Simulation summary

(001) orthorhombic CaGeO3 perovskite surface, 7.9 Å slab; HISS; theoretical band gap: 4.04 eV
(10-10) NiRhF6 surface (space group R-3), 4.3 Å slab; DFT-PBEsol; net magnetic moment: 0.38 μB/atom
Sr2Ag4GaSn3 (space group C222), substitutional Sb impurity at the Sn site (Sb_{Sn}) (4-fold site), substituted fraction x = 1/9; MACE-MPA-0 (machine-learned potential); substitution energy: -0.17 eV
Ca2Au3Al4Si2 (space group Cmmm); vdW-DF-cx (remark: doubtful: it includes the strain energy of another functional's geometry); formation energy: -0.58 eV/atom
CaAuCu4 (space group F-43m), neutral vacant Au site (Va_{Au}), 24-atom supercell, elemental reference states; PET-OMAD-S (machine-learned potential); formation energy: 1.76 eV
La6IrO12 (space group R-3), neutral vacant O site (Va_{O}) (next to 4 La), 38-atom supercell, elemental reference states; DFT-PBEsol; formation energy: 2.67 eV
PtNi2Al3 (space group P4/mmm), Cd substituting for Al (14-fold site), 1 in 12; DFT (r2SCAN); lattice constant a: 2.950 Å; lattice constant c: 8.886 Å; mean distance from the doped site to its 14 nearest neighbours: 2.749 Å; change in volume per atom: 2.005 %
(100) SrMg2O3 surface (space group Immm), 10.0 Å slab; HISS+SOC; electron affinity: 1.65 eV
HfPt3Se5Te3 (space group P3m1), substitutional As impurity at the Te site (As_{Te}) (site 2 of 3), substituted fraction x = 1/9; PET-MAD-S 1.6 (machine-learned potential) (remark: doubtful: it includes the strain energy of another functional's geometry); substitution energy: 0.76 eV
W2S2SeTe (space group P3m1), substitutional Po impurity at the Te site (Po_{Te}) (site 1 of 2), substituted fraction x = 1/8; rVV10; substitution energy: 0.71 eV
Au6AgBi5In4 (space group Fmmm); DFT-PBEsol; density of states within about 0.4 eV of the Fermi level: 0.377 states/eV per atom; highest zone-centre vibration of the computed cell: 128.6 cm⁻¹
Cs2SrMnBr6 (space group P-3m1), neutral Sr self-interstitial (Sr_{i}), supercell size: 30 atoms; r²SCAN+rVV10 (remark: doubtful: the moment doesn't fit the electron count, so bands are partly filled on this k-mesh); theoretical widest gap near the Fermi level: 1.460 eV; theoretical gap between filled and empty levels: 0.000 eV
VMo2CrN4 (space group P3m1); MACE-MPA-0 (machine-learned potential); volume: 9.3 Å³/atom
SrCaZr2N4 (space group Imma); DFT (r2SCAN) (remark: doubtful: the cell and its end members may not have kept one structure); energy of mixing from CaZrN2 and SrZrN2 in the Imma structure: 65.73 meV/atom
WIrCo2, thin film exposing the (010) face, film thickness ca. 9 Å, Miller–Bravais indices {10-10} in the underlying hexagonal lattice; DFT (r2SCAN); density of states within about 0.2 eV of the Fermi level: 0.587 states/eV per atom; spin polarisation near the Fermi level: -4.04 %; largest spin moment on one atom: 1.281 μB
SrPdP (space group P-6m2); DFT-PBEsol; elastic Debye temperature: 295.7 K
Ta3WMo8 (space group P1), neutral vacant Mo site (Va_{Mo}) (site 7 of 8), 24-atom supercell, elemental reference states; DFT-PBEsol; formation energy: 3.93 eV
(110) YAlC surface (space group Cmcm), 16.2 Å slab; vdW-DF-cx (remark: doubtful: it includes the strain energy of another functional's geometry); surface energy: 2.34 J/m2
Al4P2AsSb (space group I-4), substitutional Se impurity at the P site (Se_{P}) (site 1 of 2), substituted fraction x = 1/8; DFT (LDA); theoretical widest gap near the Fermi level: 1.022 eV; theoretical gap between filled and empty levels: 0.000 eV
Zn3S2Se (space group P31m), (10-10) surface, 5.8 Å film; DFT (LDA); ionization energy: 6.22 eV
CdCl2 (space group Fdd2); DFT (r2SCAN); mean electron effective mass: 0.45 m_e
(010) MgPt2Si2 surface (space group C2/m), 13.7 Å slab; DFT (r2SCAN); work function: 4.37 eV
Sr2SnO4 (space group P4_2/ncm), substitutional Ir impurity at the Sn site (Ir_{Sn}), substituted fraction x = 1/4; hybrid DFT (HSE06); theoretical widest gap near the Fermi level: 1.621 eV; theoretical gap between filled and empty levels: 1.621 eV; net spin moment of the cell: 1 μB; largest spin moment on one atom: 0.575 μB; vs measured: undoped Sr2SnO4 (Cmce): optical gap = 4.6 eV (roughly, at an unstated temperature, by optical absorption)
Fr2KAgF6 (space group Fm-3m); hybrid DFT (HSE06) (remark: doubtful: the average over energy may be far from the value at the Fermi level itself, and can even change the other way); density of states within about 0.4 eV of the Fermi level: 0.552 states/eV per atom
Ca2Ir4ZnGa3 (space group P-4m2), neutral Ir antisite on the Zn site (Ir_{Zn}), supercell size: 40 atoms; DFT-PBEsol; density of states within about 0.4 eV of the Fermi level: 0.491 states/eV per atom
CaFeO2Cl (space group C2/m), substitutional Na impurity at the Ca site (Na_{Ca}), substituted fraction x = 1/6; DFT-PBEsol (remark: not the ground state; doubtful: the moment doesn't fit the electron count, so bands are partly filled on this k-mesh); density of states within about 0.4 eV of the Fermi level: 0.459 states/eV per atom; spin polarisation near the Fermi level: -40.00 %; net spin moment of the cell: 21.91 μB; largest spin moment on one atom: 2.943 μB
Os3As2 (space group P-3m1); SevenNet-0 (machine-learned potential); volume: 16.0 Å³/atom
HfO2, thin film exposing the (100) face, ≈7-Å-thick layer; DFT (r2SCAN); ionization energy: 6.07 eV
Y3Pt2AuZn3 (space group P31m), substitutional Mn impurity at the Pt site (Mn_{Pt}), substituted fraction x = 1/6; hybrid DFT (HSE06) (remark: doubtful: it includes the strain energy of another functional's geometry); substitution energy: 3.28 eV
TaMn4Ru (space group F-43m), substitutional Ni impurity at the Ru site (Ni_{Ru}), substituted fraction x = 1/4; DFT-PBEsol (remark: doubtful: the average over energy may be far from the value at the Fermi level itself, and can even change the other way); density of states within about 0.4 eV of the Fermi level: 1.242 states/eV per atom
(100) Pd7Cu5 surface (space group C2/m), 10.8 Å slab; r²SCAN+SOC (remark: doubtful: it includes the strain energy of another functional's geometry); surface energy: 1.79 J/m2
Sr2ZnPBi (space group Cmc21); MACE-MPA-0+D3(BJ) (machine-learned potential); formation energy: -0.80 eV/atom